First-principles data

Crystal	Symmetry	System	Functional	Remark	Result	measured
ordered Sn1.25Si0.75Pb	P3m1, no. 156	-	r2SCAN	-	volume per atom 33.1 Å^3/atom	-
intermetallic HfCoGa2	Cmcm, no. 63	-1% (100) biaxial strain	r2SCAN	-	volume per atom 14.7 Å^3/atom	unstrained HfCoGa2 (I4mm): volume 15.17 Å³/atom (diffraction)
Na2Nb2Se3S	P3m1	-	PBEsol	-	unit-cell parameter a 3.479 Å; cell parameter along the c axis 14.75 Å; crystal density 5.379 g/cm3; mean NN distance 2.640 Å	-
Pb3Sn2SeTe4	Imm2, no. 44	-	PET-MAD-S 1.6 (machine-learned potential)	without LO-TO splitting	maximum zone-center phonon frequency (no LO-TO splitting) 119 cm⁻¹	-
intermetallic Cd4AgAl3	P4/mmm, no. 123	-	AM05	-	enthalpy of formation 0.05 eV per atom	-
CaB2S4	Cccm, no. 66	-	HSE06	doubtful: it includes the strain energy of another functional's geometry	enthalpy of formation -1.01 eV per atom	-
K3SeO4F	I4/mcm, no. 140	shear strain of +2.25% between the [100] and [001] directions	PET-OMat-S (machine-learned potential)	-	energy relative to the unstrained structure 0.542 meV/atom; shear stress component 0.426 GPa	-
C24H15BiF6O8S8	P-1, no. 2	-	r2SCAN+D3(BJ)	-	min. optical phonon freq. at Γ (imag. as negative) -1015 cm⁻¹	-
tetragonal SrHfO3	-	-	LDA	-	volume per atom 13.1 Å^3/atom	-
intermetallic Fe4Pd3Ni	I4/mmm, no. 139	+1.6% (001) biaxial strain	PBEsol	-	electronic density of states near the Fermi level (within about 0.2 eV) 0.687 states/eV per atom; DOS spin polarization near EF -60.91 %; highest spin moment of any atom 2.840 Bohr magnetons; energy relative to the unstrained structure 5.616 meV/atom; mean in-plane stress (negative in compression) 4.449 GPa	-
InSnBi	I4mm	-	r2SCAN	without LO-TO splitting	maximum zone-center phonon frequency (no LO-TO splitting) 86 cm⁻¹	-
SiF4	C2/c, no. 15	-1% (001) biaxial strain	vdW-DF-C09	-	electron band mass 0.64 m_0	-
intermetallic Ag2CuRu2	I4/mmm, no. 139	-	r2SCAN	-	calculated band-gap energy 0.00 eV	-
ZnAl2O4 spinel	Fd-3m	+1% uniaxial strain along [110]	HSE06+BSE	-	RI at 589 nm (incl. excitons) 1.856	unstrained ZnAl2O4 (spinel, Fd-3m): refractive index 1.805 (at 589 nm, artificial)
MgAl2SnO6	P-3m1	-	HSE06+D3	-	volume per atom 11.2 Å^3/atom	-
Ir3AgCu4	Cm	-	optB88-vdW	-	calculated band-gap energy 0.00 eV	-
CsBrF2	P63/mmc	-	BEEF-vdW	-	calculated lowest direct bandgap 2.932 eV	-
Ba2SrCaSe3S	P1	-	PBEsol	-	electron band mass 0.39 m_0	-
Sr2MgAl3	Cm	-	MACE-MPA-0 (machine-learned potential)	-	bulk modulus B 38 GPa	-
rubidium silver thallium selenide RbAg2TlSe2	C2/m, no. 12	-	B3PW91	doubtful: it includes the strain energy of another functional's geometry	ΔE relative to the P-3m1 ordered structure (25% unlike pairs) 13.19 meV/atom	-
intermetallic Sc4RhCo2Hg	R-3m, no. 166	+1.2% (0001) biaxial strain	r2SCAN	-	electronic density of states near the Fermi level (within about 0.2 eV) 0.656 states/eV per atom; DOS spin polarization near EF -9.23 %; highest spin moment of any atom 1.649 Bohr magnetons	-
ordered SrTe0.75S0.25	Pm-3m, no. 221	+2% [001] uniaxial strain	PBEsol	-	energy relative to the unstrained structure 3.381 meV/atom; uniaxial stress σ (positive in tension) 1.576 GPa	-
KBrF6	R-3m, no. 166	-	LDA	-	calculated band-gap energy 3.68 eV	-
cesium lithium rhodium oxide Cs2Li2RhO4	Immm, no. 71	-	HSE06	-	calculated band-gap energy 1.76 eV	-
SnCl2	P-3m1	-	rev-vdW-DF2	-	volume per atom 29.7 Å^3/atom	SnCl2 (Pnma): volume 26.49 Å³/atom (diffraction)
A15 Nb3Al	Pm-3n	at 3 GPa	PBEsol	-	electronic density of states near the Fermi level (within about 0.2 eV) 1.485 states/eV per atom	-
Cs2PtIClBr2	Pm	-	HSE06	-	volume per atom 44.1 Å^3/atom	-
Ca3TaO6	C2/m	+1.5% biaxial strain in the (100) plane	MACE-MPA-0 (machine-learned potential)	-	energy relative to the unstrained structure 3.626 meV/atom; mean in-plane stress (negative in compression) 2.724 GPa	-
Sc2FeCo3	R-3m	-	WC	-	electronic density of states near the Fermi level (within about 0.2 eV) 1.104 states/eV per atom; DOS spin polarization near EF -35.63 %; highest spin moment of any atom 2.110 Bohr magnetons	-
magnesium gallium oxide Mg3Ga2O6	R3m, no. 160	-	PBEsol	doubtful	direction-averaged hole mass mh (harmonic mean) 2.636 m_0	-
GeSb2Se4	-	nanosheet	TASK	doubtful	CBM depth below vacuum 4.09 eV	-
SrSnO3	Imma	-2% biaxial strain in the (100) plane	rigid-ion Morse (force field)	-	volume per atom 13.0 Å^3/atom	unstrained SrSnO3 (Pnma): volume 13.07 Å³/atom (diffraction)